Calculated properties

Compound & Space group & experiment & Theory & ΔE$_{f}$ [eV/atom] \\
\hline
cubic CsBiF$_{6}$ & Fm$\bar{3}$m & - & r²SCAN+rVV10 & -2.38 \\
orthorhombic PrGaO$_{3}$ & - & - & r²SCAN+rVV10 & -2.98 \\
Ga7Al24CrN32 & Cm & - & r²SCAN & -1.36 \\
tetragonal GdHgSn$_{2}$ & P4/mmm & - & r²SCAN & -0.45 \\
KAu3Ge & P4/nmm & - & r²SCAN & -0.26 \\
Ta3MoS8 & R3m & - & r²SCAN+rVV10 & -1.15 \\
delafossite CuGaO$_{2}$ & R$\bar{3}$m & - & HSE06 & -1.43 \\
monazite-type TbPO$_{4}$ & - & TbPO4 (I41/amd): formation enthalpy -1969 kJ/mol (powder, 298.15 K, oxide-melt solution calorimetry) & r²SCAN & -3.29 \\
monoclinic Zn$_{8}$NiSc$_{15}$O$_{32}$ & C2/m & - & HSE06 & -2.95 \\
cubic Pd$_{3}$Bi$_{2}$S$_{2}$ & I2$_{1}$3 & - & r²SCAN+rVV10 & -0.40 \\
cubic AcVO$_{3}$ & Pm$\bar{3}$m & - & r²SCAN & -3.28 \\
BaPtGa & P213 & - & r²SCAN & -0.92 \\
epsilon-Fe2N-type W$_{2}$C & - & W2C (hexagonal): formation enthalpy -26.4 kJ/mol (298 K) & r²SCAN & 0.01 \\
tetragonal MgP$_{2}$N$_{4}$ & I$\bar{4}$ & - & r²SCAN+rVV10 & -0.91 \\
rhombohedral Bi$_{6}$SeO$_{12}$ & R$\bar{3}$ & - & r²SCAN+rVV10 & -1.19 \\
1T-SnSe$_{2}$ & - & formation enthalpy -120 kJ/mol (298 K, thermochemical tables) & rev-vdW-DF2 & -0.34 \\
tetragonal Y$_{5}$CuTe$_{4}$ & I4/m & - & r²SCAN+rVV10 & -1.30 \\
NbCd8Zn7Si16P32 & I-4 & - & r²SCAN & -0.30 \\
orthorhombic LiBaGe$_{2}$ & Pnma & - & r²SCAN+rVV10 & -0.63 \\
tetragonal Ag$_{16}$BiIn$_{7}$B$_{8}$S$_{32}$ & I$\bar{4}$ & - & HSE06 & -0.41 \\
β-Na$_{2}$U$_{2}$O$_{7}$ & - & Na2U2O7 (phase not stated): formation enthalpy -3196.1 kJ/mol (298.15 K, solution calorimetry) & r²SCAN & -3.02 \\
orthorhombic Cu$_{2}$PSe$_{3}$ & Pnnm & - & r²SCAN+rVV10 & -0.17 \\
mariinskite (BeCr$_{2}$O$_{4}$) & - & - & r²SCAN+U & -2.58 \\
shandite Rh3Sn2S2 & R-3m & - & r²SCAN+rVV10 & -0.57 \\
orthorhombic BeB$_{2}$C$_{2}$ & Pmmn & - & r²SCAN & -0.15 \\
orthorhombic InTaO$_{4}$ & Cmcm & - & r²SCAN & -2.45 \\
tetragonal TiSnO$_{3}$ & I4/m & - & r²SCAN & -2.51 \\
monoclinic Fe$_{3}$Ni$_{3}$B$_{2}$ & P2$_{1}$ & - & r²SCAN+rVV10 & -0.17 \\
monoclinic ordered Zr$_{0.8}$Ti$_{0.2}$N & C2/m & - & r²SCAN & -1.90 \\
triclinic Mg$_{2}$V$_{2}$O$_{7}$ & P$\bar{1}$ & formation enthalpy -2835.9 kJ/mol (triclinic, 298 K) & r²SCAN & -2.77 \\
Au2SnF8 & P-1 & - & r²SCAN+rVV10 & -1.76 \\
rhombohedral CuGePSe & R3m & - & r²SCAN & -0.20 \\